First-principles data

| Crystal | Space group | Case | Method | Volume [Å³/atom] | measured |
|---|---|---|---|---|---|
| LaGaSi | No. 47 | - | GGA-PBEsol | 21.7 | - |
| β-NiMn | - | - | r²SCAN | 12.5 | volume 13.23 Å³/atom (diffraction) |
| Sr$_3$Bi$_2$ | No. 164 | - | HSE06 | 40.8 | - |
| TiSb$_2$Rh$_9$ | No. 164 | - | GAM | 15.0 | - |
| CF$_5$NS$_2$ | No. 2 | at 4 GPa | rVV10 | 12.4 | CF5NS2 (P-1) at ambient pressure: volume 15.72 Å³/atom (diffraction) |
| Si | No. 206 | at 1.5 GPa | B3PW91 | 18.0 | Si (Ia-3) at ambient pressure: volume 18.26 Å³/atom (diffraction) |
| CdHg$_2$Te$_3$ | No. 36 | - | r2SCAN+D3(BJ)-ATM | 34.9 | - |
| AlB$_3$P$_2$Sb$_2$ | No. 35 | - | r²SCAN | 17.0 | - |
| Cs$_2$MgC$_2$O$_6$ | No. 166 | - | r²SCAN | 15.7 | - |
| SiSn | P-6m2 | at 1 GPa | LDA | 25.8 | - |
| Mg$_2$Zn$_2$S$_3$Te | No. 38 | -2.4% uniaxial strain along [010] | r2SCAN+D3(BJ) | 22.8 | - |
| Zn3In2O6 | R3m | +1.5% biaxial strain in the (0001) plane | r²SCAN | 12.9 | - |
| Zr$_5$Zn | No. 189 | - | OFR2 | 21.3 | - |
| K$_2$Al$_2$Po$_3$Te | No. 42 | - | PET-MAD-S 1.6 (machine-learned potential) | 34.5 | - |
| ScZrIn | I4mm | - | r2SCAN+SOC | 22.9 | - |
| Ag$_2$Zn$_3$ | No. 166 | - | HISS | 15.6 | - |